SrCaAl2O6 (space group P4/mmm, no. 123), neutral vacancy on the Al sublattice (V_Al), 30-atom cell, from the pure elements
functional: GGA-PBE
formation enthalpy: 11.7 eV

L12 LaSn3(111), 13.7 Å film
functional: revPBE
remark: doubtful: it includes the strain energy of another functional's geometry
surface energy per unit area: 0.4 J m⁻²

GeSn3 (space group R3m, no. 160)
functional: RPBE
average DOS within approximately ±0.4 eV of the Fermi level: 0.097 states/eV per atom

Sn3SiC4 (space group P-43m)
functional: MACE-MPA-0+D3(BJ) (machine-learned potential)
enthalpy of formation: 0.5 eV atom⁻¹

TiSiO4(100) (space group Cmmm, no. 65), 9.4 Å film
functional: GGA-PBE
ionisation energy: 7.5 eV

CuO(101) (space group P42/mmc, no. 131), 5.0 Å film
functional: GGA-PBEsol
surface energy per unit area: 0.6 J m⁻²

NiAl, slab model of the (110) surface, about 12 Å thick, with Fe for the outermost Al
functional: vdW-DF
average DOS within approximately ±0.2 eV of the Fermi level: 0.654 states/eV per atom
spin polarisation in the vicinity of the Fermi level: -42.48 %
largest local spin magnetic moment μ_spin: 3.056 μ_B

CdHg4ZnSe6(010) (space group Cm, no. 8), 12.8 Å film
functional: GGA-PBEsol
ionisation energy: 5.4 eV

rock salt BaS(110), 15.7 Å film
functional: PBE+D3(BJ)
electron affinity (EA): 2.1 eV
measured: BaS (cubic, Fm-3m): electron affinity 0.84 eV (800 K)

AlIn3P4 (space group P-43m, no. 215), neutral vacancy on the In sublattice (V_In), 32-atom cell
functional: GGA-PBEsol
average outward relaxation of the first-neighbor shell around the defect: -0.255 angstrom
maximum atomic displacement in the host lattice: 0.281 angstrom

C15 ScAl2 (space group Fd-3m, no. 227), Sc-site Hf (Hf_Sc), 1 in 8
functional: PET-OMat-S (machine-learned potential)
substitutional energy: 0.2 eV

MnFeGaBi(100) (space group Pmn21, no. 31), 8.2 Å film
functional: GGA-PBE
work function φ: 4.2 eV

PbCdTe2 (space group R-3m, no. 166), neutral vacancy on the Pb sublattice (V_Pb), 28-atom cell
functional: GGA-PBEsol
average outward relaxation of the first-neighbor shell around the defect: 0.053 angstrom
maximum atomic displacement in the host lattice: 0.095 angstrom

ZrTi2SnS8 (space group P2), sheet, 1 layer
functional: DFT-LDA
remark: doubtful: the cell's symmetry or starting geometry may have kept it from a lower structure
ionisation energy: 6.3 eV

Sn3GeTe4 (space group R3m, no. 160), neutral O at an interstitial site (O_i), 32-atom cell, from the pure elements
functional: GGA-PBEsol
formation enthalpy: -0.8 eV

RhCo (space group Amm2, no. 38)
functional: GGA-PBEsol
lattice parameter a: 3.676 angstrom
b: 3.682 angstrom
lattice parameter c: 10.74 angstrom
density ρ: 11.09 g cm⁻³
mean distance to the closest neighbouring atom: 2.511 angstrom
shortest interatomic distance: 2.479 angstrom

M'-YTaO4(010) (space group P2/c, no. 13), 10.8 Å film
functional: GGA-PBEsol
surface energy per unit area: 0.7 J m⁻²

GeSiO4 (space group P-421m), (100) surface, 4.4 Å film
functional: HSE06@PBE
calculated lowest direct bandgap: 5.633 eV

GaAlAsSb(11-20) (space group P3m1, no. 156), 4.2 Å film
functional: GGA-PBEsol
ionisation energy: 5.4 eV

TaMo(100) (space group Cmmm, no. 65), 9.6 Å film
functional: PET-OMAD-S (machine-learned potential)
surface energy per unit area: 3.4 J m⁻²

SnGeSb4Se8, sheet
functional: GGA-PBEsol
enthalpy of formation: -0.2 eV atom⁻¹

Cu2NiSn (space group P21/m), (010) surface, 4.3 Å film
functional: GGA-PBEsol
mean distance to the closest neighbouring atom: 2.521 angstrom
film thickness (nucleus to nucleus): 2.640 angstrom
shortest interatomic distance: 2.445 angstrom

PtPd3Ni2Si3 (space group Amm2, no. 38)
functional: GGA-PBEsol
lattice parameter a: 3.524 angstrom
b: 10.56 angstrom
lattice parameter c: 6.274 angstrom

BN (space group F-43m), (110) surface, 7.7 Å film
functional: PW91
calculated lowest direct bandgap: 3.096 eV
measured: BN (hexagonal (layered), P63/mmc): smallest direct gap 6.42 eV (film, 300 K, photocurrent excitation spectroscopy)

GaAl3PSb3 (space group Cm, no. 8)
functional: r²SCAN
calculated lowest direct bandgap: 0.802 eV

LuIn3(111) (space group Pm-3m, no. 221), 10.3 Å film
functional: MACE-MPA-0 (machine-learned potential)
surface energy per unit area: 0.6 J m⁻²

gahnite (ZnAl2O4)
functional: PBE+D3(BJ)
calculated electronic band gap: 4.0 eV

R8 Ge (space group R-3, no. 148)
functional: PET-OMAD-S (machine-learned potential)
atomic volume: 20 A^3/atom
measured: Ge (Fd-3m): volume 22.64 Å³/atom (298 K, diffraction)

CaBe2Ge2 (space group P4/nmm, no. 129)
functional: r²SCAN
average DOS within approximately ±0.2 eV of the Fermi level: 0.162 states/eV per atom

rhombohedral LiNbO3(11-20) (space group R3c, no. 161), 5.2 Å film
functional: HSE06@PBE
electron affinity (EA): 2.6 eV
measured: LiNbO3 (R3c): electron affinity 1.5 eV

ZrTiSi4(001) (space group P2/c, no. 13), 8.5 Å film
functional: GGA-PBEsol
surface energy per unit area: 2.3 J m⁻²

AlH3 (space group Pnnm), (010) surface, 3.7 Å film
functional: PBEsol+D3(BJ)
electron affinity (EA): 3.1 eV